Simulation summary

With PBE0@PBE, we obtain for monoclinic HfSi2N4 (Cc) a computed electronic band gap of 3.81 eV. With HSE03, we obtain for Cd2SnMgO4 (P4mm) (at 2.5 GPa) a computed electronic band gap of 0.95 eV. With PBEsol, we obtain for CuBi (Fm-3m) a computed electronic band gap of 0.00 eV. Experimentally, CuBi (phase not stated) has a band gap of 0 eV (a metal, no gap). Calculations on B8 barium oxide (+0.5% biaxial strain in the (0001) plane) with PBE0+SOC yield a computed electronic band gap of 4.51 eV. Experimentally, unstrained BaO (phase not stated) has a band gap of 3.8 eV (123 to 303 K). Calculations on monoclinic ordered Hf0.5Zr0.5O2 (P21/m) (-1.5% biaxial strain in the (010) plane) with TPSS yield a computed electronic band gap of 4.31 eV. Calculations on orthorhombic ordered Sr0.5Ca0.5TiO3 (Cmmm) with PBEsol+U yield a computed electronic band gap of 2.21 eV. With GFN1-xTB (tight binding), we obtain for anatase TiO2 (I41/amd) (-1% biaxial strain in the (001) plane) a computed electronic band gap of 1.73 eV. When unstrained TiO2 (anatase, I41/amd) is measured, the band gap is 3.2 eV. Calculations on orthorhombic ordered GaP0.25As0.75 (Pmm2) with PBE yield a computed electronic band gap of 0.43 eV. In experiments on GaP0.25As0.75 (alloy, F-43m), the band gap is 1.72 eV (film, photoluminescence). Calculations on tetragonal tin disulfide (SnS2) (I-42d) with HSE06@PBE yield a computed electronic band gap of 2.84 eV. As measured, SnS2 (2H, P-3m1) has a band gap of 2.2 eV (indirect). Calculations on tetragonal barium iron niobate (Ba2FeNbO6) (P4/mmm) (+0.75% biaxial strain in the (001) plane) with PBE yield a computed electronic band gap of 0.00 eV. Calculations on rhombohedral BiLi7O6 (R3) with HSE06@PBE yield a computed electronic band gap of 3.78 eV. With PBE0@PBE, we obtain for trigonal Al3As2Sb (P3m1) (-0.75% uniaxial strain along [1-100]) a computed electronic band gap of 1.69 eV. With HSE06@PBE, we obtain for InGa2N3 (P63mc) (+2% uniaxial strain along [11-20]) a computed electronic band gap of 1.58 eV. With PBE, we obtain for rhombohedral ordered In0.5Ga0.5AlO3 (R3) a computed electronic band gap of 3.14 eV. With r2SCAN+D3(BJ), we obtain for Td-tantalum iridium telluride (+2% biaxial strain in the (001) plane) a computed electronic band gap of 0.00 eV. With HSE06@PBE, we obtain for monoclinic ordered Ga1.5Al0.5O3 (Cm) (-1.5% biaxial strain in the (001) plane, other dimensions held) a computed electronic band gap of 4.73 eV. In experiments on Ga1.5Al0.5O3 (alloy, monoclinic beta, C2/m), the band gap is 5.15 eV (film, XPS energy loss onset). With rVV10, we obtain for tetragonal CaSe2 (I4/mmm) (+2% uniaxial strain along [001]) (remark: doubtful: the gap is so narrow that the bands may be crossed or inverted) a computed electronic band gap of 0.03 eV. Calculations on an atomically thin sheet of lead(II) oxide (PbO) (+2% uniaxial strain along a shortest lattice vector) with PBEsol yield a computed electronic band gap of 2.63 eV. Calculations on trigonal ordered MoSe1.5Te0.5 (P3m1) with GW (G₀W₀@PBE) (remark: doubtful) yield a computed electronic band gap of 0.78 eV. As measured, MoSe1.5Te0.5 (alloy, P63/mmc) has an optical gap of 1.42 eV (1 layer, photoluminescence peak). With PBEsol, we obtain for Co2NiSi6 (C2/m) (Immm order) a computed electronic band gap of 0.00 eV. With r2SCAN, we obtain for TiTaNb2Co4 (Amm2) (+1.6% uniaxial strain along [001]) a computed electronic band gap of 0.00 eV. With PBEsol, we obtain for hexagonal ZnPbS2 (P-6m2) a computed electronic band gap of 0.00 eV. With PBE, we obtain for rhombohedral NiCoMn2Sb2 (R3m) (+0.8% biaxial strain in the (11-20) plane) a computed electronic band gap of 0.00 eV. Calculations on rhombohedral ordered Zn0.5Cd0.5Ge0.5Si0.5O3 (R3) (+2% uniaxial strain along [0001]) with HSE06@PBE yield a computed electronic band gap of 4.07 eV. Calculations on baddeleyite-type TaNO with r2SCAN yield a computed electronic band gap of 2.32 eV. Measurements on it find a band gap of 2.29 eV. With HSE06, we obtain for tetragonal CoSr2TeO6 (I4/m) (remark: doubtful: the run may have ended in a false, metastable or unconverged electronic or spin state) a computed electronic band gap of 0.00 eV. Calculations on tetragonal VMgSrO4 (I4mm) (at 15 GPa) with PBE yield a computed electronic band gap of 0.00 eV. Calculations on ZrTa5CN5 (P3m1) with TPSS yield a computed electronic band gap of 0.00 eV. Calculations on tetragonal ordered Ca0.5Sr0.5SnO3 (I-42m) with HSE06@PBE yield a computed electronic band gap of 3.29 eV. Calculations on monoclinic Ga3P2N (Cc) (-1.6% uniaxial strain along [010]) with HSE06@PBE yield a computed electronic band gap of 1.79 eV. Calculations on tetragonal ordered Ba0.5Sr0.5ZrO3 (P4/mmm) with PBE yield a computed electronic band gap of 3.22 eV. With HSE06@PBE, we obtain for trigonal ordered WS1.75Te0.25 (P3m1) (+3% uniaxial strain along [11-20]) (remark: doubtful: the step to a band edge, which was taken from another method's bands, may not hold here) a computed electronic band gap of 0.66 eV.